First-principles data

Task: estimate the rev-vdW-DF2 result for the face-centered tetragonal indium metal(100) surface (8.4 Å film).
Answer: E_vac − EF 3.94 eV
In the lab, In (I4/mmm) shows a work function of 4.12 eV.

Task: estimate the DFT (LDA) result for CoPtSi4 (space group P4/mmm, #123).
Answer: electronic density of states near the Fermi level (within about 0.2 eV) 0.207 states/eV per atom

Task: estimate the HSE06@PBE result for In2AlN3 (space group P3m1, #156).
Answer: calculated max. energy gap near EF 1.123 eV and calculated E_LUMO − E_HOMO 1.123 eV

Task: estimate the DFT-PBE result for a (010) slab of HfWO4 (about 10 Å thick ({110} on the underlying tetragonal axes), with S for the outermost O).
Answer: E_vac − EF 4.27 eV

Task: estimate the PET-MAD-S 1.6 (machine-learned potential) result for CuZnO2 (space group Pmma) (remark: doubtful: it relaxed to a cell whose proportions differ from the given one's by over 8%).
Answer: volume 12.0 Å3/atom

Q: What does DFT (LDA) give for a sheet of Hf4S3Te3Se2 (remark: doubtful)?
A: The E_vac − EF is 5.24 eV.

Q: What does DFT-HSE06 give for a substitutional iodine impurity at the bromine site (I(Br)) in a sheet of aurous bromide (1 in 18) (remark: doubtful)?
A: The electron affinity is 2.85 eV.

Q: What does SevenNet-l3i5 (machine-learned potential) give for V2CrFe (space group P4/mmm, #123)?
A: The elastic modulus C44 is 49.85 GPa, the Hill-averaged Poisson ratio is 0.316, the polycrystalline P-wave velocity is 5.480 km s⁻¹, the speed of sound (shear waves, polycrystal) is 2.843 km s⁻¹ and the elastic Debye temperature θD is 408.8 K.

Task: estimate the DFT-PBEsol result for a neutral vacancy on the tellurium sublattice (V(Te)) (site 4 of 5) in Hg3Zn3SeTe5 (space group P3m1, #156) (36-atom cell).
Answer: mean radial displacement of the defect's first coordination shell (positive outward) -0.474 Å and largest host-atom relaxation distance 0.776 Å

Q: What does DFT-PBEsol give for the WMo(100) surface (space group Cmmm, #65) (4.7 Å film)?
A: The E_vac − EF is 4.22 eV.

Task: estimate the MACE-MPA-0 (machine-learned potential) result for Sc2TiSiO7 (space group Cm).
Answer: speed of sound (shear waves, polycrystal) 4.193 km s⁻¹ and elastic Debye temperature θD 599.4 K

Task: estimate the DFT-PBEsol result for the HgZn2Se3(100) surface (space group Imm2, #44) (6.1 Å film).
Answer: calculated bandgap 1.43 eV

Q: What does DFT-PBE give for the InGaTe2(11-20) surface (space group R-3m, #166) (4.3 Å film)?
A: The ionization energy is 5.31 eV.

Task: estimate the RPBE result for the zircon-type scandium(III) phosphate(110) surface (7.0 Å film).
Answer: ionization energy 7.56 eV

Q: What does DFT-r2SCAN give for a neutral vacancy on the ruthenium sublattice (V(Ru)) in TiSi2-type RuAl2 (24-atom cell, Al-rich)?
A: The formation enthalpy is 1.52 eV.

Q: What does WC give for a neutral vacancy (V(Ge)) in lonsdaleite germanium (48-atom cell, from the pure elements) (remark: doubtful: it includes the strain energy of another functional's geometry)?
A: The formation enthalpy is 2.07 eV.
When Ge (Fd-3m) is measured, the vacancy formation energy is 2.01 eV.

Task: estimate the DFT (LDA) result for the GaAlO3(11-20) surface (space group R3c, #161) (9.9 Å film) (remark: doubtful: it includes the strain energy of another functional's geometry).
Answer: γ_surf 2.15 J m-2

Q: What does PBE+D3(BJ) give for the GeSiO4(001) surface (space group C2, #5) (6.3 Å film) (remark: doubtful: it includes the strain energy of another functional's geometry)?
A: The γ_surf is 1.29 J m-2.

Task: estimate the DFT-r2SCAN result for Ir4C (space group Pm-3m, #221).
Answer: electronic density of states near the Fermi level (within about 0.4 eV) 1.150 states/eV per atom

Q: What does DFT-PBE give for Mg5ZnO6 (space group P31m, #157)?
A: The formation energy referenced to the P63mc phases of ZnO and MgO is -4.025 meV/atom.

Q: What does DFT-PBEsol give for TaSbO4F2 (space group I-42m, #121)?
A: The volume is 14.9 Å3/atom.

Task: estimate the DFT-r2SCAN result for a substitutional antimony impurity at the selenium site (Sb(Se)) (site 1 of 2) in molybdenum sulfoselenide (space group P-3m1, #164) (8.33% Sb) (remark: doubtful: the moment doesn't fit the electron count, so bands are partly filled on this k-mesh).
Answer: net magnetic moment of the simulation cell (spin only) 0.647 Bohr magnetons and maximum local spin moment 0.116 Bohr magnetons

Task: estimate the HSEsol result for a substitutional titanium impurity at the silicon site (Ti(Si)) in tribarium silicate (space group I4/mcm, #140) (1 in 4).
Answer: calculated max. energy gap near EF 4.501 eV and calculated E_LUMO − E_HOMO 4.501 eV

Q: What does DFT-PBE give for a substitutional nitrogen impurity at the sulfur site (N(S)) (3-fold site) in Sr2MgB2S6 (space group C2/m, #12) (1 in 18)?
A: The net magnetic moment of the simulation cell (spin only) is 1 Bohr magnetons and the maximum local spin moment is 0.793 Bohr magnetons.